{"formula": "damiaoite (PtIn₂)", "case": "+4.5% shear strain between [110] and [001]", "xc": "HSEsol", "remark": "without LO-TO splitting", "highest zone-center phonon frequency [cm⁻¹]": 151}
{"formula": "Li₂GeMoN₄", "sg": "I-4, no. 82", "case": "+2% biaxial strain in the (001) plane", "xc": "r2SCAN meta-GGA", "lowest optical phonon at the zone centre (negative if imaginary) [cm⁻¹]": 246.4}
{"formula": "ZnSiN2", "sg": "I-42d", "xc": "DFT-LDA", "lowest optical phonon at the zone centre (negative if imaginary) [cm⁻¹]": 185.6}
{"formula": "GaSF", "sg": "R3m, no. 160", "xc": "r2SCAN+D3(BJ)", "volume [Å³ per atom]": 19.0}
{"formula": "Cd2PbS2Te", "sg": "Imm2", "xc": "GGA-PBEsol", "remark": "doubtful: it relaxed to a cell whose proportions differ from the given one's by over 8%", "bulk modulus [GPa]": 29}
{"formula": "TiMnRhGe", "sg": "F-43m, no. 216", "case": "+1.6% biaxial strain in the (001) plane, other dimensions held", "xc": "r2SCAN meta-GGA", "lowest optical phonon at the zone centre (negative if imaginary) [cm⁻¹]": 198.6}
{"formula": "Ti₂Se₃", "sg": "R-3c, no. 167", "case": "+1% biaxial strain in the (0001) plane, other dimensions held", "xc": "LAK", "density of states within about 0.2 eV of the Fermi level [states/eV per atom]": 0.443}
{"formula": "SbOCl₂Br", "sg": "C2/m, no. 12", "xc": "rVV10", "remark": "doubtful", "hole mass (harmonic mean over directions) [m_e]": 1.757}
{"formula": "orthorhombic AgCNS", "sg": "Pnnm, no. 58", "measured": "volume 20.16 Å³/atom (diffraction)", "xc": "GGA-PBEsol", "volume [Å³ per atom]": 19.8}
{"formula": "Al₂S₃", "sg": "R-3c, no. 167", "case": "at 4 GPa", "xc": "PET-MAD-S 1.6 (machine-learned potential)", "remark": "without LO-TO splitting", "highest zone-center phonon frequency [cm⁻¹]": 442}
{"formula": "In₃Ga₂P₄As", "sg": "Imm2, no. 44", "xc": "HSE06 hybrid DFT", "lowest optical phonon at the zone centre (negative if imaginary) [cm⁻¹]": 54.60}
{"formula": "NbW5Ta2", "sg": "I4/mmm", "xc": "r2SCAN meta-GGA", "resistivity at 300 K [μΩ cm]": 4.1}